Benchmark for C14H16N2O6Zn (P-1)

### Volume
| source | value | notes |
|---|---|---|
| experiment | 9.54 Å³/atom | 298 K, diffraction |
| r2SCAN+rVV10 | 9.15 Å³/atom | calculated |